Calculated properties

When HfTaC2 in Cm, #8 (biaxially strained by -3% in the (001) plane) is calculated with rSCAN, the electronic density of states near the Fermi level (within about 0.4 eV) is 0.233 states/eV per atom.

We ran HSE06@PBE on ZrSi2N4 in R3m, #160 (lattice fixed to that of GeSi2N4) and found that its calculated smallest direct gap is 3.572 eV.

When B2 RuAl in Pm-3m, #221 is calculated with revPBE, the volume per atom is 13.7 Å3/atom. Experiment gives RuAl (Pm-3m) a volume of 13.39 Å³/atom (diffraction).

When AuCuSn2 in P-3m1, #164 (biaxially strained by +1.6% in the (0001) plane) is calculated with r2SCAN, the electronic density of states near the Fermi level (within about 0.2 eV) is 0.327 states/eV per atom and the average band velocity magnitude at E_F is 11.52 10⁵ m/s.

When Zr2CN in P4/mmm (+1.5% uniaxial strain along [001]) is calculated with r2SCAN, the calculated energy band gap is 0.00 eV.

We ran PBEsol on Sc2Ge2O5 in P-3m1, #164 (remark: doubtful) and found that its hole effective mass (harmonic mean over directions) is 1.725 m_e.

We ran PBE on B13Ge2 in R-3m and found that its B_0 is 151 GPa.

We ran PBE on Li2MnNbO4 in Imma, #74 (biaxially strained by +0.75% in the (010) plane) and found that its volume per atom is 10.2 Å3/atom.

When Os2P3C in Pmn21, #31 (external pressure of 8 GPa) is calculated with r2SCAN, the electronic density of states near the Fermi level (within about 0.4 eV) is 0.288 states/eV per atom.

When Cs2FeCdC6N6 in Fm-3m, #225 is calculated with PBE, the unit-cell edge length a is 10.81 Å, the mass density is 3.101 g/cm3 and the nearest-neighbor distance averaged over all atoms is 1.629 Å.

We ran PBE on a 2D form of Bi2Te2S and found that its unit-cell edge length a is 4.283 Å, its nearest-neighbor distance averaged over all atoms is 3.040 Å and its distance between the outermost atomic planes is 7.084 Å.

When Au3Zn in Pm-3m, #221 is calculated with PET-OMAD-S (machine-learned potential), the B_0 is 151 GPa.

When Cu2CdZnO4 in P4/mmm, #123 is calculated with MACE-MPA-0 (machine-learned potential), the Hill-averaged shear modulus G_H is 37.59 GPa, the isotropic Young's modulus in the Voigt–Reuss–Hill (VRH) scheme is 104.3 GPa, the C11 is 187.9 GPa, the C12 is 139.5 GPa, the C13 is 136.3 GPa and the C33 is 186.8 GPa.

When moissanite-6H (SiC) is calculated with PET-OMat-S+D3(BJ) (machine-learned potential), the formation energy per atom is -0.31 eV atom⁻¹. As measured, it has a formation enthalpy of -65.2 kJ/mol, or -0.338 eV/atom (6H, 298 K).

When NbP in P-6m2 is calculated with PW91, the calculated energy band gap is 0.00 eV. Experimentally, NbP (non-centrosymmetric tetragonal, I41md) has a band gap of 0 eV (metallic, no gap).

We ran revPBE+D3 on chalcopyrite MgSiN2 in I-42d and found that its B_0 is 175 GPa. As measured, MgSiN2 (Pna21) has a bulk modulus of 184 GPa (powder).